DFT results

compound	space group	case	functional	volume [Å³ per atom]	experiment
Cu₂GeS₃	Imm2	at 10 GPa	PET-OMAD-S (machine-learned potential)	16.3	-
La₂InO₂	I4/mmm	-0.8% biaxial strain in the (001) plane	r2SCAN	24.3	-
alpha-NbO₂	I4₁/a	-	r2SCAN	11.8	volume 11.59 Å³/atom (diffraction)
ZrPtGe	Pnma	+1% biaxial strain in the (001) plane	r2SCAN	17.3	unstrained ZrPtGe (Pnma): volume 16.91 Å³/atom (295 K, diffraction)
HfAl₂F₈	C2/m	-	r2SCAN	13.2	-
Pt₈Cu	I4/mmm	-	r2SCAN	14.9	-
AgPS	Pnma	at 1 GPa	PET-OMat-S (machine-learned potential)	20.9	-
Cu₂CoAl₄	P4/mmm	-	r2SCAN	13.6	-